Crystal	Space group	measured	Theory	Remark	Result
triclinic Zr4O2N3F3	P1	-	r2SCAN+D4	-	calculated least direct gap 3.21 eV
tetragonal ScHf2ZrN4	P4/mmm	-	GGA-PBEsol	-	phonon-limited resistivity at 300 K along the best direction 10.03 μΩ cm; ratio of the highest to the lowest resistivity by direction 1.00; phonon-limited resistivity at 77 K by Ziman's formula 0.88 μΩ cm; rise of the phonon-limited resistivity with temperature at 300 K 0.45 % per K; Drude lifetime of the electrons at 300 K 7.7 fs; plasma energy in PBEsol 7.95 eV
MgHg2ZnS4	P-4m2	-	r²SCAN	-	energy of formation -0.75 eV/atom
Li3Al2	R-3m	-	PBEsol with the coupling to phonons	-	Sommerfeld coefficient γ 2.89 mJ/(mol K²)
LiZnSi2P	R3m	-	r²SCAN	without LO-TO splitting	top optical phonon 513 cm-1
CsCl-type OsAl	-	-	PBEsol with the coupling to phonons	-	Sommerfeld coefficient γ 4.33 mJ/(mol K²)
tetragonal Sr2TiGeN4	P4mm	-	r²SCAN	-	volume 14.3 Å³/atom
trigonal CaMg2Sb2	P-3m1	volume 28.51 Å³/atom (diffraction)	r²SCAN	-	volume 28.4 Å³/atom
Li2Be2Se3	R-3m	-	HSE06+D3	-	calculated band gap 3.39 eV
orthorhombic BaGe	Cmcm	-	r²SCAN	-	net moment 0.00 μB/atom
tetragonal LiPt2In	I4/mmm	-	r²SCAN	-	density 13.74 g/cm³; energy above competing phases -59 meV/atom; cohesive energy 4.53 eV/atom; states at Fermi level 0.26 per eV per atom
trigonal ZrNbGaC	P-3m1	-	GGA-PBE	-	volume 15.8 Å³/atom
Ca(SCN)2	P-4m2	-	r²SCAN	-	energy of formation -0.43 eV/atom
KVMoO6	Cc	-	at 0 K, r2SCAN	-	largest clamped Pockels coefficient r 41.83 pm/V; clamped n³r in the best direction 391.2 pm/V; largest clamped n³r over the permittivity along the field 17.75 pm/V
rhombohedral CsZn2(BO3)F2	R32	-	r²SCAN	-	net moment 0.00 μB/atom
CsAlSbI7	Cm	-	r2SCAN+rVV10	-	calculated band gap 2.04 eV